Computed values

ThFe2 (Fd-3m)
functional: r²SCAN
near-Fermi-level density of states (DOS, window half-width ≈ 0.2 eV): 1.168 states/eV per atom
spin polarization P close to the Fermi level: -28.05 %
largest local spin magnetic moment μ_spin: 2.528 Bohr magnetons

ZnCu3O4 (I4mm)
functional: PBE+D3(BJ)
near-Fermi-level density of states (DOS, window half-width ≈ 0.2 eV): 0.391 states/eV per atom

Pd4Se (P-42_1c), on the lattice of Pd4S
functional: r²SCAN
near-Fermi-level density of states (DOS, window half-width ≈ 0.2 eV): 0.412 states/eV per atom

WC (Cmcm), -3.6% uniaxial strain along [100], other dimensions held
functional: GGA-PBEsol
near-Fermi-level density of states (DOS, window half-width ≈ 0.2 eV): 0.395 states/eV per atom
Fermi velocity averaged over the Fermi surface: 7.666 10⁵ m/s
energy difference ΔE with respect to the unstrained lattice: 33.42 meV/atom
uniaxial tensile stress (negative in compression): -26.98 GPa

MnBi (P6_3/mmc), -1.5% biaxial strain in the (11-20) plane
functional: AM05
near-Fermi-level density of states (DOS, window half-width ≈ 0.2 eV): 0.538 states/eV per atom
Fermi velocity averaged over the Fermi surface: 5.109 10⁵ m/s
spin polarization P close to the Fermi level: 0.02 %
largest local spin magnetic moment μ_spin: 3.347 Bohr magnetons
energy difference ΔE with respect to the unstrained lattice: 3.408 meV/atom
mean in-plane stress σ∥ (positive = tensile): -1.713 GPa
measured: MnBi (P63/mmc): ordered moment = 3.9 μB (for Mn, at 5 K, by neutron diffraction, on a single crystal)

BaIn4Si3 (P4/mmm), +2.4% uniaxial strain along [100]
functional: revPBE
near-Fermi-level density of states (DOS, window half-width ≈ 0.2 eV): 0.481 states/eV per atom
energy difference ΔE with respect to the unstrained lattice: 0.616 meV/atom
uniaxial tensile stress (negative in compression): 0.227 GPa

ZrWN2 (P-6m2), at 7.5 GPa
functional: GGA-PBE
near-Fermi-level density of states (DOS, window half-width ≈ 0.2 eV): 0.201 states/eV per atom

PdNiSi (P3m1)
functional: revTPSS
near-Fermi-level density of states (DOS, window half-width ≈ 0.2 eV): 0.415 states/eV per atom

Zr3CN2 (P-3m1)
functional: GGA-PBE
near-Fermi-level density of states (DOS, window half-width ≈ 0.2 eV): 0.298 states/eV per atom

hexagonal Co2Ge (P63/mmc), at 2 GPa
functional: GGA-PBE
near-Fermi-level density of states (DOS, window half-width ≈ 0.2 eV): 1.092 states/eV per atom

CoCuAl5 (Cm), +1% biaxial strain in the (010) plane
functional: GGA-PBEsol
near-Fermi-level density of states (DOS, window half-width ≈ 0.2 eV): 0.446 states/eV per atom
energy difference ΔE with respect to the unstrained lattice: 0.903 meV/atom
mean in-plane stress σ∥ (positive = tensile): 1.362 GPa

CsCl-type YCu
functional: GGA-PBEsol
near-Fermi-level density of states (DOS, window half-width ≈ 0.2 eV): 0.582 states/eV per atom
Fermi velocity averaged over the Fermi surface: 5.840 10⁵ m/s
melting temperature: 1217 K
measured: melting point = 1208 K

Au5Sb (R32)
functional: WC
near-Fermi-level density of states (DOS, window half-width ≈ 0.2 eV): 0.284 states/eV per atom

AuNiPdIn (P3m1)
functional: LAK
remark: doubtful
near-Fermi-level density of states (DOS, window half-width ≈ 0.2 eV): 0.720 states/eV per atom
Fermi velocity averaged over the Fermi surface: 3.677 10⁵ m/s

Si5C4Ge (P3m1)
functional: TPSS
near-Fermi-level density of states (DOS, window half-width ≈ 0.2 eV): 0.119 states/eV per atom

CdPb3Te4 (Pm-3m), +2.4% biaxial strain in the (001) plane
functional: GGA-PBEsol
remark: doubtful: the k-mesh, or the interpolation on it, may be too coarse
near-Fermi-level density of states (DOS, window half-width ≈ 0.2 eV): 0.106 states/eV per atom

Ge5Si2C (P3m1), +3% uniaxial strain along [11-20]
functional: GGA-PBEsol
near-Fermi-level density of states (DOS, window half-width ≈ 0.2 eV): 0.082 states/eV per atom
energy difference ΔE with respect to the unstrained lattice: 6.880 meV/atom
uniaxial tensile stress (negative in compression): 3.791 GPa

Ta2Se5 (Cmmm)
functional: vdW-DF
near-Fermi-level density of states (DOS, window half-width ≈ 0.2 eV): 0.699 states/eV per atom

Zr2Ge2PCl (P4mm)
functional: r²SCAN
remark: doubtful
near-Fermi-level density of states (DOS, window half-width ≈ 0.2 eV): 0.154 states/eV per atom

Pb2SnRuO6 (P4/mmm)
functional: WC
remark: doubtful
near-Fermi-level density of states (DOS, window half-width ≈ 0.2 eV): 0.356 states/eV per atom
largest local spin magnetic moment μ_spin: 0.782 Bohr magnetons

Cd4ZnO5 (R-3m), -0.8% biaxial strain in the (0001) plane
functional: LDA
remark: doubtful
near-Fermi-level density of states (DOS, window half-width ≈ 0.2 eV): 0.032 states/eV per atom

Ge2SiC (R3m)
functional: rev-vdW-DF2
near-Fermi-level density of states (DOS, window half-width ≈ 0.2 eV): 0.297 states/eV per atom
Fermi velocity averaged over the Fermi surface: 7.305 10⁵ m/s

MoVN2 (P4/mmm)
functional: r²SCAN
near-Fermi-level density of states (DOS, window half-width ≈ 0.2 eV): 0.741 states/eV per atom
Fermi velocity averaged over the Fermi surface: 4.221 10⁵ m/s

Ti4Al2CN (P-3m1), +1.5% biaxial strain in the (0001) plane
functional: GGA-PBEsol
near-Fermi-level density of states (DOS, window half-width ≈ 0.2 eV): 0.425 states/eV per atom
energy difference ΔE with respect to the unstrained lattice: 5.547 meV/atom
mean in-plane stress σ∥ (positive = tensile): 4.486 GPa